DFT results

Crystal & Space group & Method & Mean atomic volume [Å³ per atom] & experiment \\
\hline
SrPo$_{2}$O$_{2}$(BO$_{3}$)$_{2}$ & R$\bar{3}$m, No. 166 & r²SCAN+rVV10 & 12.0 & - \\
hexagonal HoCo₃B₂ & P6/mmm & r²SCAN & 10.6 & volume = 10.99 Å³/atom (diffraction) \\
Mg4Ge & P4/nmm & vdW-DF-cx & 22.5 & - \\
Nb$_{3}$C$_{2}$Se & P6$_{3}$/mmc, No. 194 & PBEsol & 12.9 & - \\